{"formula": "WSiC2", "sg": "P63mc, hexagonal", "xc": "PET-OMat-S (machine-learned potential)", "c44 [GPa]": 69.72}
{"formula": "Sr3O2S", "sg": "P-3m1, trigonal", "xc": "MACE-MPA-0 (machine-learned potential)", "c44 [GPa]": 42.41, "Poisson's ratio ν_H in the Hill approximation": 0.253, "polycrystalline longitudinal sound velocity [km/s]": 5.163, "isotropic aggregate V_S [km/s]": 2.970, "Debye temperature from elastic constants [K]": 357.6}
{"formula": "ZnSnAs2 (zinc tin arsenide)", "sg": "P3m1, trigonal", "xc": "PET-OMat-S (machine-learned potential)", "c44 [GPa]": 19.63, "Poisson's ratio ν_H in the Hill approximation": 0.282, "polycrystalline longitudinal sound velocity [km/s]": 3.988, "isotropic aggregate V_S [km/s]": 2.197, "Debye temperature from elastic constants [K]": 244.7, "expt.": "ZnSnAs2 (I-42d): transverse speed of sound = 2.49 km/s; ZnSnAs2 (chalcopyrite, I-42d): Debye temperature = 271 K"}
{"formula": "Mn2NiCdSb2", "sg": "R3m, rhombohedral", "xc": "MACE-MPA-0 (machine-learned potential)", "c44 [GPa]": 9.87}
{"formula": "PtCu4Al2", "sg": "R3m, rhombohedral", "xc": "PET-OMAD-S (machine-learned potential)", "c44 [GPa]": 60.95, "Poisson's ratio ν_H in the Hill approximation": 0.312, "polycrystalline longitudinal sound velocity [km/s]": 4.898, "isotropic aggregate V_S [km/s]": 2.561, "Debye temperature from elastic constants [K]": 361.5}
{"formula": "Y3Sc2InP6", "sg": "P3m1", "xc": "PET-OMAD-S (machine-learned potential)", "c44 [GPa]": 41.33, "Poisson's ratio ν_H in the Hill approximation": 0.287, "polycrystalline longitudinal sound velocity [km/s]": 5.774, "isotropic aggregate V_S [km/s]": 3.155, "Debye temperature from elastic constants [K]": 382.8}
{"formula": "In3P2As", "sg": "I-4m2, tetragonal", "xc": "PET-OMat-S (machine-learned potential)", "c44 [GPa]": 38.99, "Poisson's ratio ν_H in the Hill approximation": 0.270, "H_V (empirical estimate) [GPa]": 4.435, "polycrystalline longitudinal sound velocity [km/s]": 4.383, "isotropic aggregate V_S [km/s]": 2.462, "Debye temperature from elastic constants [K]": 270.3}
{"formula": "Sn5STe4", "sg": "I4/mmm, tetragonal", "xc": "PET-MAD-S 1.6 (machine-learned potential)", "c44 [GPa]": 9.23, "Poisson's ratio ν_H in the Hill approximation": 0.283, "polycrystalline longitudinal sound velocity [km/s]": 3.307, "isotropic aggregate V_S [km/s]": 1.819, "Debye temperature from elastic constants [K]": 191.9}
{"formula": "germanium-III", "xc": "Tersoff (force field)", "c44 [GPa]": 22.91, "Poisson's ratio ν_H in the Hill approximation": 0.229, "H_V (empirical estimate) [GPa]": 3.326, "polycrystalline longitudinal sound velocity [km/s]": 3.363, "isotropic aggregate V_S [km/s]": 1.994, "Debye temperature from elastic constants [K]": 235.5, "expt.": "Ge (Fd-3m): longitudinal speed of sound = 5400 m/s (low frequency); Ge (cubic, Fd-3m): Poisson's ratio = 0.278, transverse speed of sound = 3.2 km/s; Ge (diamond, Fd-3m): Knoop hardness = 780 kgf/mm² (300 K); Ge (phase not stated): Debye temperature = 374 K (low temperature limit)"}
{"formula": "V4P2O", "sg": "P-6m2, hexagonal", "xc": "PET-OMat-S (machine-learned potential)", "c44 [GPa]": 62.97}
{"formula": "Hf2SnSiO8", "sg": "I-4m2", "xc": "PET-OMat-S (machine-learned potential)", "c44 [GPa]": 53.05, "Poisson's ratio ν_H in the Hill approximation": 0.429, "polycrystalline longitudinal sound velocity [km/s]": 5.732, "isotropic aggregate V_S [km/s]": 2.022, "Debye temperature from elastic constants [K]": 297.5}
{"formula": "MgCo4O5", "sg": "R3m, rhombohedral", "xc": "MACE-MPA-0 (machine-learned potential)", "c44 [GPa]": 38.64}
{"formula": "TaTiCN", "sg": "P4/mmm, tetragonal", "xc": "PET-MAD-S 1.6 (machine-learned potential)", "c44 [GPa]": 135.5, "Poisson's ratio ν_H in the Hill approximation": 0.248, "polycrystalline longitudinal sound velocity [km/s]": 6.966, "isotropic aggregate V_S [km/s]": 4.030, "Debye temperature from elastic constants [K]": 610.3}
{"formula": "Ge2S3Se", "sg": "P3m1", "xc": "PBE+D3(BJ)", "remark": "doubtful: the cell is unstable against strain in DFT", "c44 [GPa]": 10.45, "Poisson's ratio ν_H in the Hill approximation": 0.401}
{"formula": "Fe4Mn", "sg": "I4/mmm, tetragonal", "xc": "PET-OMat-S (machine-learned potential)", "c44 [GPa]": 112.3, "Poisson's ratio ν_H in the Hill approximation": 0.288, "polycrystalline longitudinal sound velocity [km/s]": 5.775, "isotropic aggregate V_S [km/s]": 3.151, "Debye temperature from elastic constants [K]": 467.0}
{"formula": "CoCl2", "sg": "P-3m1", "xc": "rVV10", "c44 [GPa]": 7.06, "max. atomic spin moment m_s [μ_B]": 2.505, "expt.": "CoCl2 (R-3m): ordered moment = 3 μB (for Co, by neutron diffraction)"}
{"formula": "face-centered cubic iridium", "xc": "DFT (PBE)", "c44 [GPa]": 259.0, "Poisson's ratio ν_H in the Hill approximation": 0.246, "polycrystalline longitudinal sound velocity [km/s]": 5.345, "isotropic aggregate V_S [km/s]": 3.101, "Debye temperature from elastic constants [K]": 420.9, "expt.": "C44 = 256 GPa (single crystal, 300 K), Poisson's ratio = 0.26 (fcc, 298 K, annealed), longitudinal speed of sound = 5.32 km/s (polycrystal), transverse speed of sound = 3042 m/s, or 3.042 km/s (polycrystal, 293 K), Debye temperature = 420 K (cubic)"}
{"formula": "PdCuIn4", "sg": "I422", "xc": "PET-OMat-S (machine-learned potential)", "c44 [GPa]": 9.10, "Poisson's ratio ν_H in the Hill approximation": 0.407, "polycrystalline longitudinal sound velocity [km/s]": 3.141, "isotropic aggregate V_S [km/s]": 1.244, "Debye temperature from elastic constants [K]": 153.2}
{"formula": "MgCo6Sn6", "sg": "P6/mmm, hexagonal", "xc": "MACE-MPA-0 (machine-learned potential)", "c44 [GPa]": 29.20, "Poisson's ratio ν_H in the Hill approximation": 0.328, "polycrystalline longitudinal sound velocity [km/s]": 4.593, "isotropic aggregate V_S [km/s]": 2.326, "Debye temperature from elastic constants [K]": 306.5}
{"formula": "GaAlP2", "sg": "P-4m2, tetragonal", "xc": "GFN1-xTB (tight binding)", "c44 [GPa]": 47.76}
{"formula": "SrCaHf2O6", "sg": "P4/mmm, tetragonal", "xc": "SevenNet-0+D3(BJ) (machine-learned potential)", "c44 [GPa]": 62.27, "Poisson's ratio ν_H in the Hill approximation": 0.277, "polycrystalline longitudinal sound velocity [km/s]": 6.421, "isotropic aggregate V_S [km/s]": 3.566, "Debye temperature from elastic constants [K]": 492.9}
{"formula": "CsNaF2", "sg": "R-3m, rhombohedral", "xc": "SevenNet-0+D3(BJ) (machine-learned potential)", "c44 [GPa]": 19.05}
{"formula": "Hf6WGa2", "sg": "P-62m, hexagonal", "xc": "PET-OMat-S (machine-learned potential)", "c44 [GPa]": 69.07, "Poisson's ratio ν_H in the Hill approximation": 0.350, "polycrystalline longitudinal sound velocity [km/s]": 3.608, "isotropic aggregate V_S [km/s]": 1.732, "Debye temperature from elastic constants [K]": 212.1}
{"formula": "Pb4CCl4", "sg": "I4/mmm, tetragonal", "xc": "PET-OMAD-S (machine-learned potential)", "c44 [GPa]": 1.58, "Poisson's ratio ν_H in the Hill approximation": 0.455, "polycrystalline longitudinal sound velocity [km/s]": 2.688, "isotropic aggregate V_S [km/s]": 0.772, "Debye temperature from elastic constants [K]": 90.41}
{"formula": "PtCoSi", "sg": "F-43m, cubic", "xc": "DFT (PBE)", "c44 [GPa]": 55.73, "Poisson's ratio ν_H in the Hill approximation": 0.338, "polycrystalline longitudinal sound velocity [km/s]": 5.154, "isotropic aggregate V_S [km/s]": 2.550, "Debye temperature from elastic constants [K]": 354.1}
{"formula": "Al3NPAs", "sg": "P3m1, trigonal", "xc": "DFT (PBE)", "c44 [GPa]": 39.12, "Poisson's ratio ν_H in the Hill approximation": 0.318, "H_V (empirical estimate) [GPa]": 5.607, "polycrystalline longitudinal sound velocity [km/s]": 6.706, "isotropic aggregate V_S [km/s]": 3.466, "Debye temperature from elastic constants [K]": 440.9}
{"formula": "NaCuVN2", "sg": "P-4m2, tetragonal", "xc": "PET-OMat-S (machine-learned potential)", "c44 [GPa]": 10.07, "Poisson's ratio ν_H in the Hill approximation": 0.313}
{"formula": "Ti2Ta", "sg": "P3m1, trigonal", "xc": "PET-MAD-S 1.6 (machine-learned potential)", "c44 [GPa]": 24.33}
{"formula": "Pd", "sg": "Fm-3m", "xc": "WC", "c44 [GPa]": 82.91, "Poisson's ratio ν_H in the Hill approximation": 0.376, "polycrystalline longitudinal sound velocity [km/s]": 4.805, "isotropic aggregate V_S [km/s]": 2.142, "Debye temperature from elastic constants [K]": 293.6, "expt.": "C44 = 71.7 GPa (single crystal), Poisson's ratio = 0.393 (polycrystal, static optical interferometry), longitudinal speed of sound = 4540 m/s (fcc, 293 K), transverse speed of sound = 1900 m/s (fcc), Debye temperature = 275 K (fcc, calorimetric, approximate)"}
{"formula": "beta-tin nitride", "xc": "SevenNet-0 (machine-learned potential)", "c44 [GPa]": 19.58, "Poisson's ratio ν_H in the Hill approximation": 0.373, "H_V (empirical estimate) [GPa]": 4.290, "polycrystalline longitudinal sound velocity [km/s]": 5.001, "isotropic aggregate V_S [km/s]": 2.249, "Debye temperature from elastic constants [K]": 291.4, "expt.": "Sn3N4 (γ, spinel, Fd-3m): Vickers hardness = 11 GPa"}
{"formula": "Cd3S2Se", "sg": "P3m1, trigonal", "xc": "PET-OMat-S (machine-learned potential)", "c44 [GPa]": 14.42, "Poisson's ratio ν_H in the Hill approximation": 0.348, "polycrystalline longitudinal sound velocity [km/s]": 3.854, "isotropic aggregate V_S [km/s]": 1.860, "Debye temperature from elastic constants [K]": 206.5}
{"formula": "MoSiC2", "sg": "P3m1, trigonal", "xc": "PET-MAD-S 1.6 (machine-learned potential)", "c44 [GPa]": 49.43}